Formula	Symmetry	System	measured	Method	Remark	Highest optical phonon frequency at Γ [cm-1]
Y2Au2Ga	Cmmm	-	-	r²SCAN	without LO-TO splitting	174
rhombohedral Sc2ZnSnO6	R3, #146	-	-	MACE-MPA-0 (machine-learned potential)	without LO-TO splitting	613
tetragonal Cs2MgH4	I4/mmm, #139	+2.4% biaxial strain in the (100) plane, other dimensions held	-	r²SCAN	without LO-TO splitting	1021
rhombohedral In3Al2P2Sb3	R3m, #160	on the lattice of In3Al2As2Sb3	-	GGA-PBEsol	without LO-TO splitting	391
CH3Cl	Cmc21	at 6 GPa	-	rVV10	without LO-TO splitting	3141
rhombohedral Pb4CdSTe4	R-3m, #166	-	-	GGA-PBEsol	without LO-TO splitting	186
cubic WV	Pm-3m, #221	-	-	vdW-DF2	without LO-TO splitting	260
orthorhombic CdZnHg2STe3	Amm2, #38	-2.4% biaxial strain in the (001) plane	-	r²SCAN	without LO-TO splitting	235
Ti2NbV2Fe	C2/m	-4.5% biaxial strain in the (100) plane	-	HSE12s	without LO-TO splitting	426
Al4As3Sb	Pmm2	at 3 GPa	-	GGA-PBEsol	without LO-TO splitting	385
trigonal Cd3Zn3S2Te4	P3m1, #156	+1.12% shear strain between [1-100] and [0001]	-	Stillinger-Weber (force field)	without LO-TO splitting	390
Ge2Si3C3	P3m1	+4.5% shear strain between [11-20] and [1-100]	-	HSE	without LO-TO splitting	832
monoclinic RbTlPdF3Br	Pm, #6	-1% biaxial strain in the (001) plane	-	r²SCAN	without LO-TO splitting	502
tetragonal NaCuHgSnSe4	I-4, #82	-	-	GGA-PBEsol	without LO-TO splitting	227
orthorhombic PdAl	Pmmn, #59	-	-	HSE	doubtful: it relaxed to a cell whose proportions differ from the given one's by over 8%; without LO-TO splitting	311
tetragonal TaZnGaGe	I-4m2, #119	-	-	GGA-PBEsol	without LO-TO splitting	229
Hg2Zn3S2Te3	Imm2	-1% uniaxial strain along [100]	-	PET-MAD-S 1.6 (machine-learned potential)	without LO-TO splitting	274
tetragonal LiZn2ScO4	I-42m, #121	-	-	GGA-PBEsol	without LO-TO splitting	609
cubic BaFeO3	Pm-3m, #221	-1.5% biaxial strain in the (001) plane	-	GGA-PBEsol	without LO-TO splitting	474
trigonal Hg2Mg4S3Se3	P3m1, #156	-	-	HSE	without LO-TO splitting	385
tetragonal Cs2KMoBrF5	I4mm, #107	-3% biaxial strain in the (001) plane	-	HSE	without LO-TO splitting	485
RbKTl2Ag4Te4	C2/m	-	-	GGA-PBEsol	without LO-TO splitting	155
TiV2Rh9	P-3m1	-	-	PET-OMAD-S (machine-learned potential)	without LO-TO splitting	269
orthorhombic InGa6As5Sb2	Imm2, #44	at 3 GPa	-	PET-OMat-S (machine-learned potential)	without LO-TO splitting	264
trigonal SiC	P3m1, #156	-	SiC (3-layer polytype, F-43m): highest zone-centre phonon = 795 cm⁻¹ (Raman)	WC	without LO-TO splitting	929
rhombohedral Li4SrSb2	R-3m, #166	+3% shear strain between [1-100] and [0001]	-	r²SCAN	without LO-TO splitting	391
rhombohedral SrNi2Si	R-3m, #166	-	-	DFT-LDA	without LO-TO splitting	404
hexagonal LaAgCuIn3	P-6m2, #187	-	-	PET-MAD-S 1.6 (machine-learned potential)	without LO-TO splitting	218
VWN	P31m	-	-	MACE-MPA-0 (machine-learned potential)	without LO-TO splitting	453
trigonal Te	P3_121, #152	-	highest zone-centre phonon = 141.2 cm⁻¹ (powder, Raman)	GGA-PBEsol	without LO-TO splitting	126
tetragonal HfTiRuZn	I4/mmm, #139	-	-	HISS	without LO-TO splitting	264
Hf2B3C	Imm2	on the lattice of Y2B3C	-	r²SCAN	without LO-TO splitting	729